crystal; space group; case; theory; remark; calculated band gap [eV]; lab value
SiSe; Cmc21; 2D sheet, 3 ML; HISS; -; 1.4; -
SnPt3S8; P-3m1; -; LDA (VWN); -; 0.8; -
BeGeN2; Pna21; (100) surface, 12.9 Å film; r²SCAN+rVV10; doubtful: the cell isn't fully relaxed; 1.7; bulk BeGeN2 (Pmc21): band gap = 4.9 eV (powder, diffuse reflectance)
In2AsPS6; Imm2; -; revTPSS; -; 1.3; -
BaLa2Se3; P-3m1; (10-10) surface, 11.3 Å film; PBEsol; -; 0.0; -
NaLi2Rh3S6; R-3; -; HSE06; -; 2.1; -
(11-20) SrMg2Rh surface; R3m; slab thickness = 4.6 Å; PBEsol+DMFT; -; 0.0; -
In4Al4P6SbAs; Cm; -; optB88-vdW; -; 0.3; -
S; C2/c; -; revM11; -; 7.4; S (Fddd): band gap = 2.65 eV (298 K)
(11-20) ordered InP0.75As0.25 surface; R3m; slab thickness = 10.5 Å; HSE12; -; 1.8; -
(010) MgLu2TiO6 surface; P21/c; slab thickness = 8.3 Å; HSE03; -; 4.4; -
(111) Hf3Si surface; Pm-3m; slab thickness = 7.3 Å; PBEsol; -; 0.0; -
(101) tetragonal HfO2 surface; -; slab thickness = 14.6 Å; TASK; -; 5.6; bulk HfO2 (phase not stated): band gap = 5.8 eV (approximate)
ZnCd5Be2S4Te4; Cm; -; PBE0; -; 2.2; -
(100) LaInO surface; P4/nmm; slab thickness = 6.1 Å; r²SCAN+D4; -; 0.0; -
CsSrBr3; R-3; (11-20) surface, 8.1 Å film; sX-LDA; -; 4.9; -